crystal, symmetry, case, functional, result, expt.
CaCu2O4, I41/a, "temperature: 300, mass of: Ca, mass: 112.4", "Boltzmann equation in the hybrid HSE06, with Ca's mass set to 112.4", "wave-like tunneling fraction of κL at 300 K from the HSE06 Boltzmann transport equation with one element's atomic mass altered 2.82 %; 4ph share of the total scattering rate of heat-carrying phonons at 300 K (HSE06 phonon BTE, mass substitution on one element) 4.3 %; median mean free path for heat conduction at 300 K from the phonon Boltzmann equation with HSE06 and a modified mass for one element 66.6 nm; a-axis phonon thermal conductivity κph at T = 300 K from HSE06 Boltzmann transport with one element's mass artificially changed 9.86 W/(m K); lattice thermal conductivity along the b axis at 300 K from the Boltzmann transport equation in HSE06 with the atomic mass of one element changed 9.86 W/(m K); HSE06 phonon thermal conductivity in the c direction at 300 K from the Boltzmann transport equation with the mass of one atomic species changed 13.13 W/(m K)", -
BaCuSiTe3, Pc, temperature: 300, HSE06, "lattice thermal conductivity along the c axis at 300 K (BTE, HSE06) 0.27 W/(m K)", -
calcium lutetium oxide (CaLu₂O₄), Pnma, -, r2SCAN0, ΔEf -3.7 eV atom⁻¹, -
GeKS₄Y, P2₁, -, GLLB-SC, calculated difference between the direct and fundamental band gaps (GLLB-SC) 0.00 eV, -
LuHgIn intermetallic, P-62m, (10-11)-oriented surface, r²SCAN, surface energy 1.0 J/m^2, -
niobium telluride (NbTe₅), Cmcm, -, r2SCAN+D4, shear modulus G 9 GPa; Young's modulus of elasticity 23 GPa, -
Fe₂Ga₃ intermetallic, P-3m1, -, r²SCAN, V/N 15 Å3/atom, -
ordered Hg₀.₅Cd₀.₅O, C2/m, -, r2SCAN+rVV10, V/N 15 Å3/atom, volume 15.04 Å³/atom (diffraction)